DFT results

Ba3YRh2O9 [No. 164]
functional: r2SCAN
volume per atom: 13.9 Å^3/atom

La2PdGe3 [No. 25]
functional: r2SCAN
volume per atom: 23.3 Å^3/atom

NpRhIr2B2 [No. 65]
functional: r2SCAN
volume per atom: 13.4 Å^3/atom

Sr3(PO4)2 [No. 14]
functional: r2SCAN
volume per atom: 17.6 Å^3/atom
lab value: Sr3(PO4)2 (R-3m): volume = 12.76 Å³/atom (diffraction)

Mg5AuZn4 [P4/mmm]
functional: r2SCAN
volume per atom: 17.4 Å^3/atom

HoAgS2 [P43212]
functional: r2SCAN
volume per atom: 22.3 Å^3/atom
lab value: HoAgS2 (P21): volume = 21.78 Å³/atom (diffraction)

NaLa2AlS5 [Cmc21]
functional: r2SCAN
volume per atom: 22.6 Å^3/atom

Sr2RhAg [No. 11]
functional: r2SCAN
volume per atom: 28.0 Å^3/atom

K3At2Cl [No. 164]
functional: r2SCAN+rVV10
volume per atom: 40.3 Å^3/atom

TlSc3N2 [No. 194]
functional: r2SCAN
volume per atom: 15.2 Å^3/atom

Rb2Li2ZrO4 [C2/m]
functional: r2SCAN
volume per atom: 13.9 Å^3/atom

C4H8F4O2Te [No. 15]
functional: r2SCAN+rVV10
volume per atom: 9.4 Å^3/atom
lab value: volume = 9.97 Å³/atom (100 K, diffraction)

Hf2TiN2 [No. 62]
functional: r2SCAN
volume per atom: 13.0 Å^3/atom

Ti6SnBi2 [P-62m]
functional: r2SCAN
volume per atom: 19.8 Å^3/atom

Zr6MoCo5 [No. 65]
functional: r2SCAN
volume per atom: 16.8 Å^3/atom

RhGeTe4 [No. 36]
functional: r2SCAN+rVV10
volume per atom: 28.3 Å^3/atom

Sr2InTeSe5 [No. 36]
functional: r2SCAN+rVV10
volume per atom: 28.2 Å^3/atom

Ag9Zn2Ga [No. 123]
functional: r2SCAN
volume per atom: 16.6 Å^3/atom

RbTlNiBr4 [No. 11]
functional: r2SCAN+U+rVV10
volume per atom: 32.5 Å^3/atom

MoF4 [P42/mnm]
functional: r2SCAN+U+rVV10
volume per atom: 13.2 Å^3/atom

K4MnCl6 [No. 229]
functional: r2SCAN+U+rVV10
volume per atom: 30.9 Å^3/atom

Tb2AuAl6Si4 [No. 166]
functional: r2SCAN
volume per atom: 19.6 Å^3/atom
lab value: volume = 19.61 Å³/atom (293 K, diffraction)

PbTiO3 [No. 148]
functional: r2SCAN
volume per atom: 16.4 Å^3/atom
lab value: PbTiO3 (P4mm): volume = 12.67 Å³/atom (158 K, diffraction)

Mg(H2PO2)2·6H2O [No. 137]
functional: r2SCAN+rVV10
volume per atom: 9.1 Å^3/atom
lab value: volume = 9.40 Å³/atom (295 K, diffraction)

ZnCl2·3H2O [P-1]
functional: r2SCAN+rVV10
volume per atom: 11.8 Å^3/atom
lab value: volume = 12.12 Å³/atom (100 K, diffraction)

stannite Cu2MnGeTe4
functional: r2SCAN+rVV10
volume per atom: 27.4 Å^3/atom

Cs3Sm2DySe6 [No. 12]
functional: r2SCAN+rVV10
volume per atom: 32.7 Å^3/atom

LiNp2MoO8 [No. 65]
functional: r2SCAN
volume per atom: 13.3 Å^3/atom

GdY2Mg3ZnGa2 [Amm2]
functional: r2SCAN
volume per atom: 22.6 Å^3/atom

La4N2TeSe2 [No. 12]
functional: r2SCAN+rVV10
volume per atom: 28.3 Å^3/atom

FeRh2 [I41/amd]
functional: r2SCAN
volume per atom: 13.4 Å^3/atom

Na3NpS4 [P2/c]
functional: r2SCAN
volume per atom: 22.6 Å^3/atom